Al3Ga2BN6 (#156) by r²SCAN -> m_e* 0.29 m0
HfSi4CGe4 (#160) by LDA -> calculated band gap 0.0 eV
rock-salt VC (Fm-3m) by PBEsol -> mean atomic volume 9 Å³ per atom; vs measured: volume 9.14 Å³/atom (diffraction)
AlGa2N3 (#146) by r²SCAN -> calculated min. direct gap 3.072 eV; vs measured: AlGa2N3 (alloy, P63mc): band gap 4.09 eV (film, photoluminescence peak)
RuIr2CoSi4 (#6), at a pressure of 6 GPa by SevenNet-l3i5 (machine-learned potential) -> mean atomic volume 13 Å³ per atom
Al2GaIn3Sb6 (#8), [100] axis strained uniaxially by -1.2% by PBEsol -> longest In bond length in the first coordination shell 2.807 Å, mean strain normal to the load axis 0.303 %
B1 NaBr, at a pressure of 4 GPa by PBE -> lattice constant a 5.754 Å, ρ 3.588 g/cc, average nearest-neighbor distance ⟨d_NN⟩ 2.877 Å, shortest Br–neighbor distance in the first coordination shell 2.877 Å, longest Br bond length in the first coordination shell 2.877 Å, volume change -13.64 %; vs measured: NaBr (cubic, Fm-3m) at ambient pressure: a = 5.96 Å (single crystal), density 3.203 g/cm³ (298 K)
Sn4Pt (#68), +1.5% (001) biaxial strain by AM05 -> average DOS within approximately ±0.2 eV of the Fermi level 0.344 states/eV per atom, E(ε) − E(0) 3.795 meV per atom, avg. in-plane stress (+ = tension) 1.826 GPa
InBP2 (#156) by PET-MAD-S 1.6 (machine-learned potential) -> mean atomic volume 18 Å³ per atom
IrSi2 (#225), +2.4% strain along [001], no Poisson relaxation by PET-OMAD-S (machine-learned potential) -> E(ε) − E(0) 5.409 meV per atom, uniaxial stress σ (positive in tension) 4.814 GPa
Ge7Si (#156) by PBE0 -> calculated band gap 1.2 eV
SiSn (P63mc) by PET-OMat-S (machine-learned potential) -> formation enthalpy 0.2 eV/atom
Ge4P2BrCl, ultrathin sheet, +6% in-plane uniaxial strain perpendicular to the shortest lattice vector by HSE06 (remark: doubtful) -> E_vac − E_CBM 4.1 eV
Cs4GaVAs4 (I222) by PET-OMat-S (machine-learned potential) -> lowest zone-centre optic mode frequency (negative when imaginary) 32.18 cm-1
Ga2NAs (#156) by PBEsol -> ρ 5.699 g/cc, average nearest-neighbor distance ⟨d_NN⟩ 2.090 Å, lattice constant a 3.571 Å, cell parameter along the c axis 6.025 Å, average distance from the As site to its 4 nearest neighbors 2.372 Å
B2NSb (#187) by PET-OMat-S (machine-learned potential) (remark: doubtful: it includes the strain energy of another functional's geometry) -> formation enthalpy 1.6 eV/atom
GeSi3 (#31), +1.5% (001) biaxial strain by GFN1-xTB (tight binding) -> lowest zone-centre optic mode frequency (negative when imaginary) 84.46 cm-1
Al3GaMg2O8 (#8), +1.5% strain along [010], no Poisson relaxation by PBEsol -> m_e* 0.32 m0
HfSnSe10, sheet by PBE -> average DOS within approximately ±0.2 eV of the Fermi level 0.153 states/eV per atom
4H-ZnS (#186) by LDA -> calculated band gap 2.0 eV; vs measured: band gap 3.85 eV (4H)
MnCoPd3Ni3 (P4mm) by PET-OMat-S (machine-learned potential) -> lowest zone-centre optic mode frequency (negative when imaginary) 110.6 cm-1
GeS (#160) by RPBE (remark: doubtful: it relaxed to a cell whose proportions differ from the given one's by over 8%) -> elastic stiffness coefficient c33 10.34 GPa, elastic stiffness coefficient c44 21.19 GPa, VRH Poisson's ratio 0.217, polycrystalline longitudinal sound velocity 3.227 km/s, speed of sound (shear waves, polycrystal) 1.940 km/s, Debye temperature derived from elastic moduli 225.7 K
MoSeTe, ultrathin sheet by HSE06 (remark: doubtful: the gap is so narrow that the bands may be crossed or inverted) -> calculated min. direct gap 0.261 eV
fluorite-type SrCl2 (#225), +1% (001) biaxial strain by r²SCAN+D3(BJ)-ATM -> mean atomic volume 29 Å³ per atom; vs measured: unstrained SrCl2 (Fm-3m): volume 28.30 Å³/atom (diffraction)
AlB2-type MoB2, -2% (0001) biaxial strain by r²SCAN -> mean atomic volume 9 Å³ per atom; vs measured: unstrained MoB2 (P6/mmm): volume 8.27 Å³/atom (diffraction)
CoVSi (#216) by GW (G0W0@PBE) -> calculated min. direct gap 1.760 eV
Ag6ZnSi (Pmm2), +1.5% biaxial strain in the (001) plane by PET-OMat-S (machine-learned potential) -> E(ε) − E(0) 2.331 meV per atom, avg. in-plane stress (+ = tension) 1.383 GPa
SnBi2CaO6 (#148) by RPBE (remark: doubtful: it includes the strain energy of another functional's geometry) -> formation enthalpy -1.5 eV/atom
LiRbFBr (#160) by PBEsol -> ρ 3.610 g/cc, average nearest-neighbor distance ⟨d_NN⟩ 2.628 Å, lattice constant a 3.928 Å, cell parameter along the c axis 19.75 Å, average distance from the F site to its 3 nearest neighbors 2.650 Å
TaNbO5 (P2/m), +2.4% biaxial strain in the (001) plane by r²SCAN (remark: doubtful) -> hole effective mass m_h* harmonically averaged over directions 5.115 m0
W2Ti3Si3 (#193) by PBE -> average DOS within approximately ±0.4 eV of the Fermi level 0.690 states/eV per atom
Zn2Cd2S3Se (#156) by r²SCAN -> calculated min. direct gap 1.192 eV